Computed values

PbBa4At4 (001) surface (C2/m, #12), 10.6 Å slab
functional: r2SCAN meta-GGA
computed minimum direct energy gap: 0.691 eV

TiZrThO6 (010) surface (Cm, #8), 5.8 Å slab
functional: HISS
computed minimum direct energy gap: 5.880 eV

Al2InNP2 (100) surface (Imm2, #44), 7.5 Å slab
functional: SG4
computed minimum direct energy gap: 1.681 eV

Cu2TlCsCl4 (010) surface (I222, #23), 7.9 Å slab
functional: vdW-DF2
computed minimum direct energy gap: 3.251 eV

Cd4ZnS5 (Imm2)
functional: BEEF-vdW
computed minimum direct energy gap: 1.294 eV

α-cesium perrhenate (I4_1/amd, #141)
functional: HSE06@PBE
computed minimum direct energy gap: 5.943 eV

IrAsTe (P21/c)
functional: HSE06 hybrid DFT
computed minimum direct energy gap: 1.253 eV

RbAuTe (P63/mmc), (11-20) surface, 9.4 Å film
functional: HSE06 hybrid DFT
computed minimum direct energy gap: 2.568 eV

HgCd3SeTe3 (Cm, #8)
functional: HISS
computed minimum direct energy gap: 1.120 eV

AuYSrSe3, thin film exposing the (010) face, film thickness ~8 Å, plane indexed on the ordered lattice, Te replacing the outermost Se atoms
functional: GAM
computed minimum direct energy gap: 1.179 eV

GeBiSbTe4 (C2/m, #12), free-standing 2D crystal, layer number N = 1
functional: GLLB-SC
computed minimum direct energy gap: 1.564 eV
lab value: bulk GeBiSbTe4 (trigonal, R-3m): band gap 0.2 eV

Mo2SeTe3 (P2/m), sheet, 2 layers
functional: r2SCAN meta-GGA
computed minimum direct energy gap: 1.157 eV

ordered Mg0.5Hg0.5S (010) surface (Pmc2_1, #26), 7.0 Å slab
functional: HSEsol
computed minimum direct energy gap: 2.622 eV

Ga4In2As3Sb3 (10-10) surface (P31m, #157), 12.7 Å slab
functional: HSE06 hybrid DFT
computed minimum direct energy gap: 1.192 eV

LaSF (lanthanum fluoride sulfide) (P-6m2, #187), (11-20) face, 16.4 Å slab
functional: r2SCAN meta-GGA
computed minimum direct energy gap: 2.180 eV
lab value: bulk LaSF (P4/nmm): band gap 2.71 eV (powder, diffuse reflectance)

RbSb2Se4 (P-1, #2)
functional: r2SCAN meta-GGA
computed minimum direct energy gap: 1.748 eV

Sb2SeTe2 (P2_1/m, #11), free-standing 2D crystal, 2 layers thick
functional: HSE12s
computed minimum direct energy gap: 0.776 eV
lab value: bulk Sb2SeTe2 (alloy, R-3m): band gap 0.24 eV (300 K, infrared transmission)

Ra2GeO4 (I4/mmm, #139)
functional: r2SCAN-L
computed minimum direct energy gap: 2.874 eV

MgCaSrAsSb (100) surface (Cmc2_1, #36), 4.5 Å slab
functional: HLE16
computed minimum direct energy gap: 1.127 eV

AlIn3ScN5 (100) surface (Imm2, #44), 3.4 Å slab
functional: DFT (PBEsol)
computed minimum direct energy gap: 1.089 eV

SnPbMgSe3 (11-20) surface (P3m1, #156), 10.3 Å slab
functional: mTASK
computed minimum direct energy gap: 1.587 eV

Bi3SbTe6 (P2_1/m, #11)
functional: r2SCAN meta-GGA
computed minimum direct energy gap: 0.851 eV

ordered ZrS1.5Se0.5 (Pmn2_1, #31), free-standing 2D crystal, layer number N = 1
functional: HSEsol
computed minimum direct energy gap: 1.609 eV

θ-Al2O3 (C2/m), (100) surface, 5.7 Å film
functional: HSE06@PBE
computed minimum direct energy gap: 6.221 eV
lab value: bulk Al2O3 (R-3c): band gap 9.0 eV